DFT results

r2SCAN+U gives CoMnO2 [P3m1] a calculated E_gap of 0.9 eV. PBEsol, for the best-conducting or the mean polarisation gives hexagonal LiZnGa [P-6m2] (wavelength: 300, thickness: 10) an energy of the lowest-lying plasmon mode for the most conducting or the mean polarization of 12.39 eV. DFT (PBEsol) gives orthorhombic NaZr2N3 [Immm] a magnetic moment of 0.0 μB/atom. DFT (r2SCAN) gives orthorhombic Na2H2SeS [Pmc2_1] a magnetic moment of 0.0 μB/atom. DFT (r2SCAN) gives orthorhombic WRePt [Ama2] a cell volume per atom of 15 Å³/atom. the Bethe-Salpeter equation (on r2SCAN's bands) predicts that K4BaP2Se [I4/mcm] (gap: HSE06) has a S1 exciton binding energy (BSE) of 0.323 eV and an exciton singlet–triplet splitting of 280.6 meV. DFT (r2SCAN) predicts that Cu7Al2Sn [Amm2] has an electrical resistivity of a square nanowire 8 nm wide at room temperature (r2SCAN) of 14.5 uOhm cm. a calculation of effective masses (r2SCAN on HSE06's structure, without spin-orbit coupling) predicts that Ra2PbO4 [I4/mmm] has an average hole effective mass of 1.65 m0, an electron DOS mass of 0.39 m0, a smallest principal value of the conduction-band effective mass tensor of 0.34 m0, an electron effective mass in the heaviest direction of 0.45 m0, an energy separation to the next conduction band at the CBM of 3.10 eV and a hole DOS mass of 4.69 m0. hybrid DFT (HSE06) predicts that beta-SrCN2 [R-3m] has a calculated E_gap of 4.4 eV. r2SCAN, harmonic gives orthorhombic LiYbSb [Pnma] an antimony mean force constant ⟨F⟩ calculated with r2SCAN of 87 N/m. DFT (r2SCAN) predicts that orthorhombic CaAuGa [Pnma] has a magnetic moment of 0.0 μB/atom. r2SCAN+rVV10 predicts that KTlPb [Imma] has a crystal density of 7.47 g/cm^3, a decomposition energy (negative if stable) of 58 meV atom⁻¹, a cohesive energy of the solid of 2.30 eV atom⁻¹ and a density of states at the Fermi level of 0.46 per eV per atom. PBEsol, harmonic predicts that tetragonal SrAu2Si2 [I4/mmm] (element: Au) has an Au RMS thermal displacement per Cartesian direction at 298 K from PBEsol of 0.101 angstrom. DFT (r2SCAN) predicts that orthorhombic YPTe [Pnma] has an ε(0) of 22. DFT (r2SCAN) gives Mo2Cu3Ga8 [I-43d] a transport spin polarisation Pt (negative for minority spin) of 0.0 %, a smallest principal value of the plasma frequency tensor of 2.46 eV, a ħω_p (largest principal component) of 2.46 eV, a ρλ product of 32.5 10⁻¹⁶ Ω m², a best-axis ρλ product of 32.5 10⁻¹⁶ Ω m² and a highest ρλ among the transport axes of 32.5 10⁻¹⁶ Ω m². HSE06 with spin-orbit coupling gives K3Pb3BiO6 [R3] a HSE06 valence-band-edge Rashba constant of 0.17 eV Å, a HSE06-calculated overall uniaxial share of spin polarisation at the conduction band edge of 44 %, an offset of the smallest direct gap above the band gap from the HSE06 hybrid functional with spin-orbit interaction of 0.01 eV, an overall single-axis fraction of the VBM spin texture (HSE06) of 63 % and a valence-band-edge valley splitting calculated with HSE06 of 0.000 meV. r2SCAN+rVV10 predicts that orthorhombic Ho2CuSb4 [Amm2] has a ħω_p (largest principal component) of 4.87 eV and a plasma frequency anisotropy (ωp,max − ωp,min) of 1.83 eV. r2SCAN+D4 predicts that TaNbSe2Cl2 [P3m1] has an enthalpy of formation of -1.3 eV atom⁻¹. DFT (r2SCAN) predicts that full-Heusler LuPd2Sn has a cell volume per atom of 19 Å³/atom. As measured, it has a volume of 18.34 Å³/atom (diffraction). r2SCAN, from the Fermi surface gives ZrTi6Nb [R3m] a mean free-carrier plasma frequency ωpl of 3.10 eV. linear response in r2SCAN gives rhombohedral SrSn3As4 [R-3m] a total EPC strength of 0.36. a constant relaxation time in r2SCAN with spin-orbit coupling gives trigonal Li3YBi2 [P-3m1] (temperature: 300) a Seebeck coefficient S at room temperature and zero doping of -20 uV/K. hybrid DFT (HSE06) predicts that monoclinic Hg3Sb2OF6 [C2] has a calculated direct gap Eg^dir of 3.08 eV. Boltzmann equation in PET-MAD (on a structure that the potential relaxed and DFT didn't) gives rhombohedral GaAlBiSb [R3m] (temperature: 300, grain: 50) a direction-averaged lattice thermal conductivity at room temperature from the phonon BTE with a machine-learning interatomic potential of 19.80 W/(m·K), a largest principal value of the lattice thermal conductivity tensor at room temperature (machine learning interatomic potential, phonon BTE) of 21.20 W/(m·K), a lowest principal lattice thermal conductivity (LTC) at room temperature from a phonon BTE calculation with a machine learning potential (MLP) of 17.1 W/(m·K), a ratio of maximum to minimum directional lattice thermal conductivity at room temperature from the Boltzmann transport equation with a machine learning interatomic potential of 1.24, an average isotopically pure lattice thermal conductivity at room temperature (BTE, machine-learning potential) of 20.00 W/(m·K) and an avg. phonon linewidth/frequency (300 K, BTE, ML potential) of 0.4 %. PBEsol, with HSE06's band energies gives tetragonal KAgO [I4/mmm] (carriers: holes) an acoustic-phonon share of the inverse hole mobility 1/μh (nearest 5%) of 5 % and a valence-band DOS mass m*_DOS based on HSE06 band energies of 6.33 m0. DFT (r2SCAN) predicts that orthorhombic HfTi2N2 [Cmmm] has a cell volume per atom of 12 Å³/atom. r2SCAN+rVV10 predicts that monoclinic Y2IrGe2 [C2/m] has a calculated E_gap of 0.0 eV. r2SCAN, for the best-conducting or the mean polarisation gives tetragonal HfVSb [I4/mmm] (wavelength: 480, thickness: 10) an energy of the lowest-lying plasmon mode for the most conducting or the mean polarization of 18.54 eV. DFT (r2SCAN) gives the (02-21) surface of ferroelectric LiTaO3 [R3c] a surface formation energy of 1.4 J m-2. DFT (r2SCAN) predicts that hexagonal Cu3Al [P6_3/mmc] has a magnetic moment of 0.0 μB/atom. r2SCAN+rVV10 predicts that tetragonal KN3 has a pressure coefficient of the mean refractive index of 16.53 10⁻³ per GPa, a stress-optical constant C_max of 16.9 per TPa, a maximum M2 (longitudinal acoustic mode) of 7.96 10⁻¹⁵ s³/kg and a maximum n⁷p²/(ρv) for Brillouin scattering of 341.3 10⁻⁹ m² s/kg. r2SCAN+rVV10 predicts that rhombohedral YHCl [R-3m] has a width of the transparency window above the lowest plasmon of 2.17 eV, an energy width of the hyperbolic regime of 0.24 eV, a chroma C* of 4, a L* of 63, a red–green coordinate a* of 2 and a CIELAB yellow-blue coordinate b* of 4.